| compound | symmetry | case | functional | remark | result | experimental value |
|---|---|---|---|---|---|---|
| Zr2Fe | I4/mcm | - | DFT-r2SCAN | doubtful: it includes the strain energy of another functional's geometry | formation energy 0.04 eV/atom | - |
| rhombohedral In₄NP₂As (11-20) | R3m | 8.1 Å thick | RPBE | - | ionization energy 5.03 eV | - |
| wurtzite cadmium monosulfide (10-10) | - | 14.6 Å thick | HSE06@PBE | - | calculated smallest direct gap 2.213 eV | bulk CdS (P63mc): band gap = 2.42 eV |
| B1 hafnium(III) nitride | - | - | DFT-r2SCAN | - | density of states within about 0.2 eV of the Fermi level 0.291 states/eV per atom; mean Fermi velocity 11.27 10⁵ m/s | - |
| monoclinic Sc₃Al₂InN₆ | Cm | - | mBJ | - | hole mass (harmonic mean over directions) 0.788 m_e | - |
| tetragonal HfTaC₂ (110) | P4/mmm | 4.5 Å thick | DFT-PBEsol | - | mean distance to the nearest neighbour 2.197 Å; distance between the film's outermost nuclei 2.306 Å; shortest distance between two atoms 2.139 Å | - |
| tetragonal CoNiSi₄ | P4/mmm | Fe replacing Ni, 1 out of 4 | DFT-PBE | - | substitution energy 0.21 eV | - |
| hexagonal ThIr₃B₂ | P6/mmm | - | DFT-r2SCAN | doubtful: the k-mesh, or the interpolation on it, may be too coarse | lattice constant a 5.475 Å; lattice constant c 3.218 Å | a = 5.449, c = 3.23 Å (diffraction) |
| triclinic Al₃Ga₃PN₅ | P1 | S replacing N (site 4 of 5), x_S = 20% | DFT-PBEsol | - | lattice constant a 5.822 Å; lattice constant b 5.764 Å; lattice constant c 5.855 Å; mean distance from the doped site to its 4 nearest neighbours 2.356 Å; change in volume per atom 10.63 % | - |
| cubic Te₃Se | Im-3m | - | PBE+D3 | doubtful | energy of mixing from Te and Se in the Pm-3m structure 4.106 meV/atom | - |
| orthorhombic germanium carbide (GeC) | Imm2 | nanosheet, 1L nanosheet | rev-vdW-DF2 | - | formation energy 0.78 eV/atom | - |
| Ge₂SSe | - | nanosheet | DFT-PBEsol | - | lattice constant a 3.850 Å; lattice constant b 4.032 Å; height between the outermost atoms 2.483 Å | - |
| monoclinic K₅SnAs₃ | P2₁/c | neutral missing As atom (6-fold site), supercell of 36 atoms | DFT-HSE06 | doubtful | calculated widest gap near the Fermi level 0.500 eV | - |
| triclinic GeSi₅ | P-1 | C replacing Ge, 1 out of 4 | DFT-PBE | - | calculated gap between filled and empty levels 0.170 eV | - |
| monoclinic SnHfSiO₆ | P2 | - | HSE06@PBE | - | calculated band gap 5.26 eV | - |
| ceria (CeO2) | Fm-3m | (111) surface, 6.2 Å film | PBE+D3 | - | electron affinity 4.30 eV | CeO2 (Fm-3m): electron affinity = 4 eV (from conduction band minimum versus vacuum) |